Simulation summary

* fergusonite yttrium orthoniobate: HSE06@PBE calculated bandgap energy 5.57 eV [expt.: optical gap 4.4 eV (at an unstated temperature, from Tauc plots of transmittance, on a single crystal)]
* PSN (#123), lattice fixed to that of Ba2ScNbO6: HSEsol calculated bandgap energy 2.46 eV [expt.: unstrained Pb2ScNbO6 (alloy, Pm-3m): band gap 3.2 eV (optical absorption edge)]
* BST 50/50 (#123): LDA calculated bandgap energy 1.77 eV [expt.: BaSrTi2O6 (alloy, Pm-3m): band gap 3.46 eV (film, optical absorption edge)]
* WPN3 (#38), (010)-plane biaxial strain: -1%: PBEsol calculated bandgap energy 0.00 eV
* La2NiS4 (#139): HSE06 calculated bandgap energy 0.00 eV
* RuRhCo2 (#156): revTPSS calculated bandgap energy 0.00 eV
* RbKAl2Br8 (#65): PBEsol calculated bandgap energy 2.22 eV
* TiNbN2 (P4/mmm), -1.6% biaxial strain in the (001) plane: PBEsol calculated bandgap energy 0.00 eV